Simulation summary

formula & space group & system & method & formation energy [eV per atom] & experiment \\
\hline
alpha-LaS2 & P21/c & - & DFT-r2SCAN & -2.15 & LaS2 (phase not stated): formation enthalpy = -148.3 kcal/mol (298 K) \\
Ag2SiO3 & P2_12_12_1, No. 19 & - & r²SCAN+rVV10 & -1.60 & - \\
Cs3CdH5 & I4/mcm, No. 140 & - & r²SCAN+rVV10 & -0.29 & - \\
CaPr2Pd2 & C2/m, No. 12 & - & DFT-r2SCAN & -0.62 & - \\
Na2PtC2 & P-3m1 & - & r²SCAN+rVV10 & -0.09 & - \\
TbScCl6 & P4_2nm, No. 102 & - & r²SCAN+rVV10 & -2.57 & - \\
Rh2IrPd & R-3m, No. 166 & - & DFT-r2SCAN & 0.02 & - \\
Li7O2I3 & I4/mmm, No. 139 & - & r²SCAN+D4 & -1.64 & - \\
CsCl-type ScIr & - & - & DFT-PBE & -1.02 & formation enthalpy = -180 kJ/mol (give or take 0.031, by direct synthesis calorimetry) \\
Rh7Ga8H & P4mm, No. 99 & non-spin-polarized & DFT-r2SCAN & -0.58 & - \\
LiTi2S4 & P3m1, No. 156 & - & vdW-DF-cx & -1.48 & - \\
TlPb2O2Br & P4/nmm, No. 129 & - & HSE06+D3 & -0.95 & - \\
Er2CdS4 & Fd-3m, No. 227 & - & DFT-r2SCAN & -1.97 & - \\
GaSbO4 & P-42_1m, No. 113 & - & optB86b-vdW & -1.71 & - \\
KH4F5 & P4/nbm & - & r²SCAN+rVV10 & -2.03 & - \\
LiGaSnO4 & P4122 & - & r²SCAN+rVV10 & -2.09 & - \\
CdI2-type MgI2 & - & - & r²SCAN+rVV10 & -1.22 & formation enthalpy = -359.8 kJ/mol (298 K) \\
1T-TiSe2 & - & - & rev-vdW-DF2 & -1.15 & - \\
La2ScMg & Fm-3m, No. 225 & - & DFT-PBE & 0.00 & - \\
ThO2 & Pnma & - & DFT-HSE06 & -3.89 & ThO2 (Fm-3m): formation enthalpy = -1227 kJ/mol (298 K) \\
MgRhSn & Pnma & - & DFT-PBEsol & -0.49 & - \\
Pb6BeI14 & R3, No. 146 & - & r²SCAN+rVV10 & -0.68 & - \\
ThPt2 & Fd-3m, No. 227 & - & DFT-r2SCAN & -1.06 & - \\
MgCl2 & R-3m, No. 166 & - & HSE06+D3 & -2.13 & formation enthalpy = -641.83 kJ/mol (298 K) \\
YRh6P4 & P-6, No. 174 & - & DFT-r2SCAN & -0.98 & - \\
LaRuP & P4/nmm, No. 129 & - & DFT-r2SCAN & -1.11 & - \\
PbAc2I2 & R-3m & - & rev-vdW-DF2 & -1.13 & - \\
Ta2MoAu & Fm-3m & - & r²SCAN+rVV10 & 0.04 & - \\
Li3AlSiO5 & Pna2_1, No. 33 & - & DFT-r2SCAN & -2.84 & - \\
KCu5Te4 & I4mm & - & r²SCAN+rVV10 & -0.26 & - \\
LaBi(PO4)2 & I-4m2, No. 119 & - & DFT-r2SCAN & -2.65 & - \\
Nb5NiSn3 & P63/mcm & - & DFT-r2SCAN & -0.20 & - \\